Simulation summary

[HSE06@PBE] MgS2(11-20) surface (R-3m), 3.9-Å-thick slab: theoretical lowest direct bandgap = 2.989 eV
[HISS] CuSrSF(100) surface (P4/nmm), 17.5-Å-thick slab: theoretical lowest direct bandgap = 3.038 eV; vs measured: bulk CuSrSF (P4/nmm): band gap = 3.1 eV
[DFT (PBEsol)] ordered Sr0.5Ca1.5Ge (Pmc21): theoretical lowest direct bandgap = 0.342 eV
[HISS] SnPbTe2, film, in (11-20) orientation,, around 9 Å thick, {110} surface in the parent cubic setting: theoretical lowest direct bandgap = 1.136 eV
[hybrid DFT (HSE06)] SnLiBr3 (Cmc21): theoretical lowest direct bandgap = 3.661 eV
[DFT (PBEsol)] rock-salt NaCl (Fm-3m), (001) surface, 11.2 Å film: theoretical lowest direct bandgap = 5.051 eV; vs measured: bulk NaCl (Fm-3m): band gap = 8.97 eV
[hybrid DFT (HSE06)] CsAuC2 (P4/mmm), (110) surface, 13.4 Å film: theoretical lowest direct bandgap = 2.739 eV
[hybrid DFT (HSE06)] ScIrO4 (P21/c), (001) surface, 10.6 Å film (remark: doubtful): theoretical lowest direct bandgap = 0.276 eV
[hybrid DFT (HSE06)] Cd5S3SeTe(100) surface (Imm2), 8.5-Å-thick slab: theoretical lowest direct bandgap = 1.839 eV
[hybrid DFT (HSE06)] MgBeSn2As4 (I-4), (100) surface, 5.8 Å film: theoretical lowest direct bandgap = 1.004 eV
[PBEsol+D3] Sn2GeSe6 (C2/m), isolated sheet, 2-layer-thick film: theoretical lowest direct bandgap = 0.324 eV
[DFT (r2SCAN)] GaInTe3(010) surface (Cc), 12.8-Å-thick slab: theoretical lowest direct bandgap = 1.224 eV
[hybrid DFT (HSE06)] Ba4SbTe2Cl(100) surface (I4/mmm), 6.9-Å-thick slab: theoretical lowest direct bandgap = 1.534 eV
[hybrid DFT (HSE06)] SnGe4S2Te3(11-20) surface (R3m), 8.1-Å-thick slab: theoretical lowest direct bandgap = 1.366 eV
[DFT (r2SCAN)] ZnAcAsO(100) surface (P4/nmm), 4.1-Å-thick slab: theoretical lowest direct bandgap = 1.343 eV
[HISS] ordered Mg0.5Zn0.5S(110) surface (I-42d), 5.9-Å-thick slab: theoretical lowest direct bandgap = 4.427 eV